DFT results

Au7Cu (Fm-3m) by EAM (force field) => VRH shear modulus G 32.49 GPa, E_Hill 91.47 GPa, elastic modulus C11 188.5 GPa, elastic modulus C12 153.9 GPa, elastic modulus C44 49.48 GPa, ν_VRH 0.408
Cd3S2Se (Immm), P = 1 GPa by MS-B86bl (remark: doubtful: the gap is so narrow that the bands may be crossed or inverted) => calculated band gap 0.08 eV
BP (P-6m2) by MS2 => cell volume per atom 10.2 Å³ per atom [measured: BP (F-43m): volume 11.68 Å³/atom (diffraction)]
Sc2TeS (R3m) by GGA-PBEsol => avg. Fermi velocity v_F 2.984 10⁵ m/s, VRH shear modulus G 57.74 GPa, E_Hill 142.6 GPa, elastic modulus C11 151.5 GPa, elastic modulus C12 45.67 GPa, elastic modulus C13 61.72 GPa
Sc2RuSn (P4/mmm) by r²SCAN => mean density of states in a window of roughly ±0.2 eV centred on E_F 0.319 states/eV per atom, avg. Fermi velocity v_F 5.093 10⁵ m/s, direction-averaged Drude plasma frequency 4.001 eV, intraband plasma energy for polarisation parallel to the basal plane 3.847 eV, bare c-axis plasma frequency ω_p,c 4.293 eV, bulk resistivity × MFP, directional mean 21.90 10⁻¹⁶ Ω m²
MgCuO2 (Cmme), uniaxial [010] strain of +3%, laterally clamped by HSE => mean density of states in a window of roughly ±0.2 eV centred on E_F 0.168 states/eV per atom, strain-induced change in total energy 8.100 meV per atom, σ (uniaxial, tension positive) 8.508 GPa
MgCd5ZnTe7 (R3m) by r²SCAN => lattice parameter a 4.581 Å, unit-cell edge length c 78.73 Å, ρ 5.378 g/cc, mean nearest-neighbor separation 2.789 Å
YTlSnI6 (P312) by BLYP => formation enthalpy -1.20 eV/atom
AgAl4Si (R-3m) by PET-OMat-S (machine-learned potential) => formation enthalpy 0.04 eV/atom
Ga3Al2Bi3Sb2 (C2), biaxially strained by +2.4% in the (001) plane, cell otherwise fixed by r²SCAN => strain-induced change in total energy 11.65 meV per atom, average in-plane stress (σ_xx + σ_yy)/2 (tensile > 0) 2.406 GPa
InGaO3 (Cmc21) by rVV10 => cell volume per atom 12.9 Å³ per atom [measured: InGaO3 (P63/mmc): volume 11.42 Å³/atom (diffraction)]
KH2I (P21/m) by r2SCAN+D3(BJ) => formation enthalpy -0.92 eV/atom
Ti2NbIr (P4_2/mmc) by r²SCAN => basal-plane resistivity due to electron-phonon scattering at 300 K 70.89 μΩ cm, phonon-limited resistivity along the c axis at 300 K 91.18 μΩ cm, e-ph coupling constant 0.947, electron mean free path at 300 K 1.706 nm
Cs2P2S5O (Imm2) by MACE-MPA-0+D3(BJ) (machine-learned potential) => transverse acoustic velocity v_T in polycrystalline form 1.377 km s⁻¹, Debye characteristic temperature from elastic data 148.5 K
CdHgBe2Te4 (P3m1) by HSE => calculated minimum direct band gap 1.321 eV
Sn2TiS2Se4 (P-3m1), biaxially strained by +3% in the (0001) plane, cell otherwise fixed by MACE-MPA-0+D3(BJ) (machine-learned potential) (remark: without LO-TO splitting) => top zone-centre optical mode 268 cm-1
BiTaO4 (Cm) by RPA@r2SCAN => formation enthalpy -2.29 eV/atom
As2Se2IBr (Pm) by rVV10 => highest Γ-point phonon frequency of the simulation cell 230.3 cm-1, mixing enthalpy with respect to P21/m AsSeBr and P21/m AsSeI 0.895 meV per atom
CaLaCu (Cmcm), on the lattice of CaLaNi by r2SCAN+rVV10 => mean density of states in a window of roughly ±0.2 eV centred on E_F 0.950 states/eV per atom
RbLi2F3 (I4/mmm) by GGA-PBEsol => cell volume per atom 12.1 Å³ per atom
LiPbSb (F-43m) by LDA (remark: doubtful: the cell is unstable against strain in DFT) => elastic modulus C11 38.48 GPa, elastic modulus C12 31.55 GPa, elastic modulus C44 -7.18 GPa
CdHg3Te4 (Amm2) by Stillinger-Weber (force field) (remark: without LO-TO splitting) => top zone-centre optical mode 192 cm-1
Mg3Rh4Al (P4/mmm) by PET-OMat-S (machine-learned potential) => wavenumber of the lowest-lying optical phonon at the Brillouin zone centre (negative if imaginary) 83.66 cm-1
FrLuTe2 (P6_3/mmc) by GGA-PBEsol => cell volume per atom 37.3 Å³ per atom
InGaAlP3 (P3m1) by PET-OMAD-S (machine-learned potential) => elastic modulus C44 31.80 GPa, ν_VRH 0.288, Vickers hardness (empirical model) 5.518 GPa, isotropic aggregate V_P 5.654 km s⁻¹, transverse acoustic velocity v_T in polycrystalline form 3.085 km s⁻¹, Debye characteristic temperature from elastic data 365.9 K
Mg3ZnZr4Bi4 (I4mm) by LDA (remark: doubtful: it includes the strain energy of another functional's geometry) => formation enthalpy -0.39 eV/atom
W2CrFe (Fm-3m) by MACE-MPA-0 (machine-learned potential) => bulk modulus 288 GPa
GaAl2BP4 (R3m), ε_biax = +2.4% in the (0001) plane by MVS => calculated band gap 1.19 eV
Ga2Se3S2 (Cm) by r2SCAN+D3(BJ) => CBM effective mass 0.25 m_0
ZnHfO3 (R3c) by HSE => calculated band gap 5.34 eV
Ti2W3 (R-3m) by r²SCAN => wavenumber of the lowest-lying optical phonon at the Brillouin zone centre (negative if imaginary) 149.6 cm-1
Ta5Pd (Cmmm) by r²SCAN => mean density of states in a window of roughly ±0.2 eV centred on E_F 0.832 states/eV per atom